Task: estimate the r2SCAN+rVV10 result for NaBa3In in Cmcm.
Answer: V/N 46 A^3/atom

Q: What does HSE06 hybrid DFT give for Ag4ZnSi2S7 in Cc?
A: The V/N is 21 A^3/atom.

Q: What does r2SCAN meta-GGA give for zirconium beryllium silicide (Zr$_{2}$BeSi) in P2$_{1}$/m?
A: The V/N is 17 A^3/atom.

Q: What does r2SCAN+rVV10 give for Ag2MgSnTe4 in I-42m?
A: The V/N is 33 A^3/atom.

Task: estimate the r2SCAN+rVV10 result for barium strontium titanium oxide (BaSr$_{3}$Ti$_{4}$O$_{12}$) in Im$\bar{3}$m.
Answer: V/N 12 A^3/atom

Q: What does HSE06 hybrid DFT give for double perovskite MoFeCa$_{2}$O$_{6}$?
A: The V/N is 11 A^3/atom.
In the lab, MoFeCa2O6 (P21/c) shows a volume of 11.52 Å³/atom (diffraction).

Q: What does r2SCAN+U give for β-manganese dioxide?
A: The V/N is 9 A^3/atom.
Measurements on it find a volume of 9.25 Å³/atom (diffraction).

Task: estimate the r2SCAN+U result for GdMnO3 in Pnma.
Answer: V/N 12 A^3/atom
As measured, GdMnO3 (Pnma) has a volume of 11.59 Å³/atom (diffraction).

Task: estimate the r2SCAN+rVV10 result for the Mn-Ga compound MnGa$_{4}$ in Im$\bar{3}$m.
Answer: V/N 17 A^3/atom

Task: estimate the r2SCAN meta-GGA result for zinc platinum oxide (Zn$_{2}$PtO$_{4}$) in Imma.
Answer: V/N 11 A^3/atom

Q: What does r2SCAN meta-GGA give for HgCu$_{2}$GeSe$_{2}$S$_{2}$ in C2?
A: The V/N is 21 A^3/atom.

Task: estimate the r2SCAN meta-GGA result for MoSi$_{15}$C$_{16}$ in I$\bar{4}$3m.
Answer: V/N 11 A^3/atom